DFT results

fluorite hafnia | GW (G0W0@PBEsol) | computed band gap: 5.3 eV [experiment: HfO2 (monoclinic, P21/c): band gap 5.8 eV]
Mo₂SSe₃ (space group No. 187), biaxially strained by -0.5% in the (0001) plane | HSE06@PBE | computed band gap: 0.8 eV
Ga3AlO6 (space group Cm), +0.5% biaxial strain in the (100) plane | RPBE | computed band gap: 2.5 eV [experiment: Al0.5Ga1.5O3 (alloy, monoclinic beta, C2/m): band gap 5.15 eV (film, XPS energy loss onset)]
W₂MoN₃ (space group No. 38), biaxially strained by -1% in the (001) plane | GGA-PBEsol | computed band gap: 0.0 eV